Calculated properties

- ordered NbPd2In0.5Ga0.5 [Pmmm, no. 47], point defect Li(Pd), 1/16 substitution: SOGGA electronic DOS in a window of about ±0.4 eV centered on the Fermi energy 0.651 states/eV per atom
- NiAgIn4 [P4/mmm, no. 123], point defect V(Ag)⁰, simulation box of 24 atoms: DFT-PBEsol electronic DOS in a window of about ±0.4 eV centered on the Fermi energy 0.441 states/eV per atom
- SrCa2LaIr [P2/m], Fe substituting for Ir, 1 in 6: r2SCAN+rVV10 electronic DOS in a window of about ±0.4 eV centered on the Fermi energy 0.707 states/eV per atom, degree of spin polarisation around E_F -2.63 %, highest spin moment of any atom 2.825 Bohr magnetons
- La2PdSi3 [Fmmm, no. 69], point defect Y(La) (next to 4 Pd and 8 Si), 1/8 substitution: DFT-r2SCAN electronic DOS in a window of about ±0.4 eV centered on the Fermi energy 0.420 states/eV per atom
- ordered Zr0.2Ti0.8Se2 [P-3m1, no. 164]: DFT (LDA) electronic DOS in a window of about ±0.4 eV centered on the Fermi energy 0.400 states/eV per atom
- Y3RhPd2In2Sn [Cm, no. 8], point defect Sn(In)⁰, simulation box of 27 atoms: DFT-r2SCAN electronic DOS in a window of about ±0.4 eV centered on the Fermi energy 0.580 states/eV per atom
- A15 Nb3Al, point defect Fe(Nb), 1/24 substitution: r2SCAN+rVV10 electronic DOS in a window of about ±0.4 eV centered on the Fermi energy 1.120 states/eV per atom
- Ta2WCN2 [P3m1], neutral Ta-on-W antisite, 24-atom cell: r2SCAN+rVV10 electronic DOS in a window of about ±0.4 eV centered on the Fermi energy 0.199 states/eV per atom
- Ti2GaC MAX phase, point defect As(Ga), 1/8 substitution: DFT-PBEsol electronic DOS in a window of about ±0.4 eV centered on the Fermi energy 0.356 states/eV per atom
- La3Pt3Ge [P-1, no. 2], point defect V(La)⁰ (15-fold site), simulation box of 28 atoms: DFT-HSE06 electronic DOS in a window of about ±0.4 eV centered on the Fermi energy 0.595 states/eV per atom
- Zr3Au [P4/mmm]: DFT-PBEsol electronic DOS in a window of about ±0.4 eV centered on the Fermi energy 0.809 states/eV per atom
- Ni7Ge [P-6m2, no. 187], point defect Co(Ni) (site 1 of 3), dopant: Co, 7.14%: PBEsol+SOC electronic DOS in a window of about ±0.4 eV centered on the Fermi energy 1.319 states/eV per atom, total magnetization of the cell 6.22 Bohr magnetons, highest spin moment of any atom 1.785 Bohr magnetons, maximum on-site orbital magnetic moment (absolute value) 0.093 Bohr magnetons
- Ba3Fe2O8 [R-3m, no. 166]: DFT-r2SCAN (remark: doubtful: the average over energy may be far from the value at the Fermi level itself, and can even change the other way) electronic DOS in a window of about ±0.4 eV centered on the Fermi energy 0.456 states/eV per atom
- ordered TiV4Ge0.5Si2.5 [P1, no. 1]: DFT-r2SCAN electronic DOS in a window of about ±0.4 eV centered on the Fermi energy 0.751 states/eV per atom
- RhCo3N [Pm-3m], neutral Co-on-Rh antisite, 40-atom cell: DFT-r2SCAN electronic DOS in a window of about ±0.4 eV centered on the Fermi energy 0.858 states/eV per atom, degree of spin polarisation around E_F -79.67 %, total magnetization of the cell 52.35 Bohr magnetons, highest spin moment of any atom 2.066 Bohr magnetons
- Ca3ZnN [Pm-3m, no. 221], point defect O(N), 1/8 substitution: GAM (remark: doubtful) electronic DOS in a window of about ±0.4 eV centered on the Fermi energy 0.627 states/eV per atom
- ScPt5P [P4/mmm, no. 123], point defect Sc(Pt)⁰ (11-fold site), simulation box of 28 atoms: DFT-PBEsol electronic DOS in a window of about ±0.4 eV centered on the Fermi energy 0.310 states/eV per atom
- Pd2NiIn3 [P4/mmm, no. 123]: HSEsol electronic DOS in a window of about ±0.4 eV centered on the Fermi energy 0.273 states/eV per atom
- Ca3GaN [Pm-3m, no. 221]: mBEEF electronic DOS in a window of about ±0.4 eV centered on the Fermi energy 0.633 states/eV per atom
- Ni3Sn-type Mn3Sn: DFT-r2SCAN electronic DOS in a window of about ±0.4 eV centered on the Fermi energy 0.743 states/eV per atom, degree of spin polarisation around E_F -48.40 %, highest spin moment of any atom 3.849 Bohr magnetons [experiment: ordered moment = 3 μB (hexagonal, AB-stacked breathing kagome, for Mn, neutron diffraction)]
- Hf2Zr10AlGaSb4 [Imm2]: DFT-r2SCAN electronic DOS in a window of about ±0.4 eV centered on the Fermi energy 0.411 states/eV per atom, formation energy referenced to the Amm2 phases of HfZr5GaSb2 and HfZr5AlSb2 -0.224 meV per atom
- RhSn2 [I4/mcm, no. 140], point defect Hf(Rh), 1/8 substitution: vdW-DF3-opt1 electronic DOS in a window of about ±0.4 eV centered on the Fermi energy 0.430 states/eV per atom
- ordered YTe0.5Se0.5 [R3m, no. 160], point defect P(Se), 1/7 substitution: DFT-PBEsol electronic DOS in a window of about ±0.4 eV centered on the Fermi energy 0.287 states/eV per atom
- Au2In3Sb [P-4m2], Pb substituting for In (site 3 of 3), 8.33% Pb: r2SCAN+SOC electronic DOS in a window of about ±0.4 eV centered on the Fermi energy 0.338 states/eV per atom